Computed values

rhombohedral Se (space group R-3), at 2 GPa by LDA => theoretical smallest direct gap 0.622 eV [measured: Se (P3221) at ambient pressure: smallest direct gap = 1.95 eV (at an unstated temperature)]
monoclinic BiYNa2Te3Se (space group Pm) by r2SCAN => static permittivity 22.4
monoclinic Al4Pd3CuZr4 (space group P2/m) by r2SCAN => net moment 0.32 μB per atom
cubic RhRuTiGe (space group F-43m) by HSE12 => lowest optical phonon at the zone centre (negative if imaginary) 60.47 cm⁻¹
monoclinic In3Sc6CdMg2 (space group C2/m) by PET-OMat-S (machine-learned potential) => elastic Debye temperature 292.9 K
tetragonal Al2Zn4TiSc (space group P4/mmm) by r²SCAN+rVV10 => net moment 0.12 μB per atom
rhombohedral Zn3Pb2Se4Te (space group R3m) by optB88-vdW => theoretical smallest direct gap 0.779 eV
tetragonal Zn4MgS3Te2 (space group I-4m2) by HSE06 => theoretical smallest direct gap 2.363 eV
orthorhombic NiRuW2 (space group Pmm2), under uniaxial strain of +2% in the [001] direction by r2SCAN => volume 14.1 Å³ per atom
orthorhombic PbO (lead(II) oxide) (space group Pnma), pressurized to 2 GPa by DD-r²SCANH+SOC => theoretical smallest direct gap 2.689 eV [measured: PbO (P4/nmm) at ambient pressure: smallest direct gap = 2.84 eV (300 K, optical absorption)]
orthorhombic BiLi4K2As (space group Pmm2) by HSE06 => theoretical band gap 0.83 eV
monoclinic SrGeAs2O8 (space group C2/m) by AM05 => mean electron mass 0.45 electron masses
rhombohedral SnBaNa2Br6 (space group R3) by MACE-MPA-0 (machine-learned potential) => bulk modulus 15 GPa
rhombohedral WCd2MgO6 (space group R3), [0001]–[11-20] shear strain: +3% by GW (G0W0@HSE06) => theoretical smallest direct gap 4.250 eV
infinite-layer CuSrO2, uniaxially strained by +2.25% along [100], zero transverse strain by HSE06 => lowest optical phonon at the zone centre (negative if imaginary) 142.6 cm⁻¹
triclinic GaAlIn2Te4 (space group P1) by PET-OMAD-S (machine-learned potential) => lowest optical phonon at the zone centre (negative if imaginary) 22.64 cm⁻¹
tetragonal ZnZr2ScN (space group P4/mmm) by SG4 => volume 16.8 Å³ per atom
HfTa2S5Se (space group P3m1) by HSE06+D3(BJ) => density of states within about 0.2 eV of the Fermi level 0.361 states/eV per atom
orthorhombic Pt3Ir3Nb2 (space group Fmmm) by LDA (VWN) (remark: doubtful: it includes the strain energy of another functional's geometry) => energy of mixing from NbIr3 and NbPt3 in the Pm-3m structure -6.508 meV/atom
Co4P4SeS3 (space group R3), +1.2% biaxial strain in the (10-10) plane by r2SCAN (remark: without LO-TO splitting) => top optical phonon 468 cm⁻¹
monoclinic SbNS (space group P21/c) by CAM-B3LYP => theoretical band gap 4.38 eV
monoclinic Zn2Pb4Se3Te3 (space group Cm) by AM05 => hole mass (harmonic mean over directions) 0.280 m_e
rhombohedral ZrSnCl6 (space group R-3) by r2SCAN => theoretical band gap 2.51 eV
rhombohedral Zn4Hg2S5Se (space group R3m) by PET-MAD-S 1.6 (machine-learned potential) => volume 22.1 Å³ per atom